Calculated properties

ScSnTe (P4/nmm) / TM / calculated VBM–CBM gap 0.00 eV
L12 Fe3Ga (Pm-3m), -1% biaxial strain in the (001) plane / vdW-DF2 / calculated VBM–CBM gap 0.00 eV
Be<sub>2</sub>Zn<sub>3</sub>S<sub>3</sub>Se<sub>2</sub> (R3m) / DFT (PBEsol) / calculated VBM–CBM gap 2.11 eV
La<sub>2</sub>PbSnO<sub>6</sub> (R-3) / M06-SX / calculated VBM–CBM gap 3.59 eV
Na2BiInS4 (P2/m), on the lattice of Na2BiInSe4 / HSE12s / calculated VBM–CBM gap 1.78 eV
YTiBr<sub>2</sub>Cl<sub>4</sub> (P1) / rVV10 / calculated VBM–CBM gap 0.18 eV
W<sub>4</sub>SeTe<sub>7</sub> (Cm) / TASK / calculated VBM–CBM gap 1.02 eV
Hf<sub>2</sub>S<sub>3</sub>Te (P3m1) / vdW-DF-C09 / calculated VBM–CBM gap 0.00 eV
Zr3S4Te2 (P-3m1) / rVV10 / calculated VBM–CBM gap 0.00 eV
MgGa2Se4 (I-4), on the lattice of MgAl2Se4 / hybrid DFT (HSE06) / calculated VBM–CBM gap 2.92 eV; vs measured: unstrained MgGa2Se4 (defect chalcopyrite-like, tetragonal, I-4): band gap 2.96 eV (powder, 300 K, UV-Vis-NIR diffuse reflectance)
Cd<sub>2</sub>Hg<sub>4</sub>Se<sub>3</sub>S<sub>3</sub> (P1) / HISS+SOC / calculated VBM–CBM gap 1.03 eV
LaZnAuAg (R3m) / mBEEF / calculated VBM–CBM gap 0.00 eV